Within DFT (LDA), fluorite-type PtIn2 (ε_biax = +2.4% in the (111) plane) is found to have a density of states within about 0.2 eV of the Fermi level of 0.378 states/eV per atom, a mean Fermi velocity of 11.32 10⁵ m/s and a mean in-plane stress, positive in tension of 3.515 GPa.

PtTe5 (space group P2/m) (+3.38% [010]/[100] shear strain) was studied in PBEsol+SOC, where its density of states within about 0.2 eV of the Fermi level equals 0.292 states/eV per atom.

MnFeNi (space group Imm2) was studied in SevenNet-0 (machine-learned potential), where its bulk modulus equals 132 GPa.

Within DFT-PBEsol, ZnHg4SSe4 (space group Imm2) (remark: without LO-TO splitting) is found to have a highest zone-center phonon frequency of 250 cm⁻¹.

FrRuCl2F4 (space group P-1) was studied in DFT-PBEsol (remark: not the ground state), where its bulk modulus equals 10 GPa.

Within SevenNet-l3i5 (machine-learned potential), AgAl3As2Se2 (space group P-4m2) is found to have a shear modulus (Hill average) of 15.09 GPa, a Young's modulus (Hill average) of 41.53 GPa, an elastic constant C11 of 92.16 GPa, an elastic constant C12 of 30.19 GPa, an elastic constant C13 of 45.75 GPa and an elastic constant C33 of 74.89 GPa.

coesite (SiO2) (ε_biax = +0.5% in the (010) plane) was studied in r2SCAN+D4, where its calculated band gap equals 6.48 eV. When unstrained SiO2 (amorphous) is measured, the band gap is 8.9 eV (approximate).

CaMg3C8 (space group Immm) was studied in DFT (r2SCAN), where its density equals 2.078 g/cm³, its mean distance to the nearest neighbour equals 1.586 Å, its lattice constant a equals 5.550 Å, its lattice constant b equals 6.003 Å, its lattice constant c equals 10.03 Å and its mean distance from Mg to its 2 nearest neighbours equals 2.227 Å.

ScInAl2N4 (space group R-3m) (2.5 GPa) was studied in hybrid DFT (HSE06), where its calculated band gap equals 2.70 eV.

CdSb-type ZnAs was studied in DFT (r2SCAN), where its calculated band gap equals 0.70 eV. Experimentally, it has a band gap of 0.9 eV (diffuse reflectance).

InY4Ga3 (space group P4/mmm) was studied in DFT-PBEsol, where its resistivity at 300 K equals 25.1 μΩ cm.

Within DFT (r2SCAN), SbNO (space group I212121) (remark: doubtful: differences from other cells or methods may come from unequal k-meshes, smearings or other settings) is found to have a mean Grüneisen parameter at 300 K of 0.163.